First-principles data

[DFT (r2SCAN)] BeSe in P42/mnm (remark: without LO-TO splitting): top zone-centre optical mode = 566 cm⁻¹; vs experiment: BeSe (F-43m): highest zone-centre phonon = 501 cm⁻¹ (film, Raman scattering)
[r²SCAN+U] MgFeSn2O6 in P1: net magnetization = 0.00 μB per atom
[HSE06 + SOC] Pd₃Ga₇ in Im3̄m: undoped electrical conductivity over relaxation time at room temperature = 600 ×10¹⁸ per Ω m s, undoped electrical conductivity over relaxation time at 600 K = 600 ×10¹⁸ per Ω m s, undoped electrical conductivity over relaxation time at 900 K = 600 ×10¹⁸ per Ω m s
[HSE06 + SOC] hexagonal ZrO in P-62m: Seebeck coefficient Sa of the undoped material at room temperature = -47 μV K⁻¹, Seebeck coefficient Sa of the undoped material at 600 K = -69 μV K⁻¹, Seebeck coefficient Sa of the undoped material at 900 K = -77 μV K⁻¹, undoped thermopower at room temperature with ∇T along c = 148 μV K⁻¹, undoped thermopower at 600 K with ∇T along c = 159 μV K⁻¹, undoped thermopower at 900 K with ∇T along c = 155 μV K⁻¹
[r²SCAN + SOC] Zr₃Al₄C₆ in R3̄m (remark: The undoped crystal's own electrons and holes change the coefficient by 10 μV/K or more up to 10²¹ per cm³ at 300 K, up to 10²¹ at 600 K and up to 10²¹ at 900 K, and the second set's often at heavier doping and lower temperature too. Those values hang on the overlap, and on giving electrons and holes the same relaxation time. r2SCAN can close a real gap. HSE06 gives these bands no gap): undoped Seebeck coefficient at room temperature in the density-of-states scattering model = -11 μV K⁻¹, undoped Seebeck coefficient at 600 K in the density-of-states scattering model = -23 μV K⁻¹, undoped Seebeck coefficient at 900 K in the density-of-states scattering model = -34 μV K⁻¹
[r²SCAN + SOC] pseudocubic Si₃P₄ in P4̄3m, hole transport (remark: The undoped crystal's own electrons and holes change the coefficient by 10 μV/K or more up to 10¹⁸ per cm³ at 600 K and up to 10¹⁹ at 900 K, and the second set's often at heavier doping and lower temperature too. Those values hang on the gap, and on giving electrons and holes the same relaxation time. r2SCAN usually makes a gap too narrow. HSE06 gives these bands a gap of 1.02 eV): Seebeck coefficient at 600 K and a carrier concentration of 1e+18 cm⁻³ = 582 μV K⁻¹, Seebeck coefficient at 600 K and a carrier concentration of 1e+19 cm⁻³ = 527 μV K⁻¹, Seebeck coefficient at 600 K and a carrier concentration of 1e+20 cm⁻³ = 334 μV K⁻¹, Seebeck coefficient at 600 K and a carrier concentration of 1e+21 cm⁻³ = 155 μV K⁻¹
[r²SCAN+rVV10 and r²SCAN] Tl3VS4 in I-43m (remark: signs depend on the cell's orientation): piezo constant e14 = -0.58 C/m2
[DFT (r2SCAN)] SrTi₄(PO₄)₆ in R3̄: mean Sr on-site force constant = 95 N/m, mean Ti on-site force constant = 390 N/m, mean P on-site force constant = 979 N/m, mean O on-site force constant = 350 N/m